Calculated properties

rhombohedral Sn3SSe5 (space group R3, rhombohedral) (strained +2.4% in shear between [1-100] and [11-20]) was studied in rVV10, where its calculated electronic band gap equals 0.17 eV. As measured, unstrained Sn3SSe5 (alloy, P-3m1) has an optical gap of 1.41 eV (300 K, piezoreflectance). Rh2ZnIn (space group P4/mmm) was studied in HISS, where its calculated electronic band gap equals 0.00 eV.